ZnY2GeN4 (I-42m) | HSE06 | calculated smallest direct gap 2.904 eV
MnRh5Cu2 (I4/mmm) | r²SCAN | net magnetic moment 0.32 μB per atom
RuPtP (F-43m) | HSE06 | calculated band gap 0.00 eV
CuZnAs (P63mc), -1.5% biaxial strain in the (11-20) plane | vdW-DF-cx | density of states within about 0.2 eV of the Fermi level 0.086 states/eV per atom
TaNb9 (P4/mmm), -1% biaxial strain in the (001) plane | r²SCAN | volume 17.8 Å³ per atom
HfScIr2 (P42/mmc) | PBEsol | density of states within about 0.4 eV of the Fermi level 0.692 states/eV per atom | highest zone-centre vibration of the computed cell 294.6 cm⁻¹ | energy relative to the Fm-3m order 6.095 meV/atom
In5N3As2 (I4/mmm) | PBEsol | volume 17.5 Å³ per atom
C8H6N2O2Te4 (P-1), +3% biaxial strain in the (010) plane | r2SCAN+D3(BJ) | longest distance from Te to its first shell of neighbours 2.093 Å | strain normal to the (010) plane -2.157 %
TaPt2Al3 (P4/mmm) | r²SCAN | volume 15.1 Å³ per atom
V3MnGa2C2 (P-3m1), P-3m1 atomic arrangement with 17% mixed pairs | r²SCAN | density 6.555 g/cm³ | mean distance to the nearest neighbour 2.177 Å | lattice constant a 2.922 Å | lattice constant c 25.43 Å
Sc2TaCo (Imm2), +2% biaxial strain parallel to (010), zero out-of-plane strain | HSE06 | calculated band gap 0.00 eV
LaNi2Ga (P63/mmc) | r²SCAN | formation energy -0.51 eV per atom
K2MnGeF6 (R-3), up-up-down magnetic order | mBEEF | largest spin moment on one atom 4.599 μB | energy relative to the parallel start -1.508 meV per Mn atom
C9H11ClN2O (P-1) | HISS | calculated band gap 4.12 eV
chalcopyrite CuBS2 | HSE06 | lattice constant a 5.025 Å | lattice constant c 8.948 Å | density 4.071 g/cm³ | mean distance to the nearest neighbour 2.025 Å | shortest distance from S to its first shell of neighbours 1.938 Å | longest distance from S to its first shell of neighbours 1.938 Å [measured: a = 5.044, c = 8.947 Å (powder X-ray diffraction)]
HfZrC2 (P4/mmm) | PET-MAD-S 1.6 (machine-learned potential) (remark: without LO-TO splitting) | highest zone-center phonon frequency 528 cm⁻¹
B2 PdAl (Pm-3m), ε_biax = +0.8% in the (001) plane | PBEsol (remark: doubtful: the k-mesh, or the interpolation on it, may be too coarse) | energy relative to the unstrained cell 0.305 meV/atom | mean in-plane stress, positive in tension 0.687 GPa
MgAgAlSe3 (Cm) | PBEsol | formation energy -0.76 eV per atom
SrMgO4 (C2), ε_biax = +1.5% in the (100) plane | RS-DDH | calculated smallest direct gap 6.418 eV | median energy of the optical transitions 13.03 eV
RbMgNaTe2 (I-4m2) | PET-MAD-S 1.6 (machine-learned potential) (remark: without LO-TO splitting) | highest zone-center phonon frequency 246 cm⁻¹
XeC2O4F2 (C2/m), P = 3 GPa | rVV10 | lattice constant a 6.033 Å | lattice constant b 9.486 Å | lattice constant c 4.545 Å | density 3.294 g/cm³ | mean distance to the nearest neighbour 1.465 Å | shortest distance from O to its first shell of neighbours 1.171 Å
MnPd5 (Amm2), [100] axis strained uniaxially by +0.75% | PBEsol+DMFT | largest lasting moment of a d shell in the paramagnet 4.146 μB | largest instantaneous moment of a d shell 4.219 μB
KF2H (R-3m) | r²SCAN | mean electron effective mass 0.65 electron masses
SnGe3Pb6 (Imm2) | PET-MAD-S 1.6 (machine-learned potential) | bulk modulus 41 GPa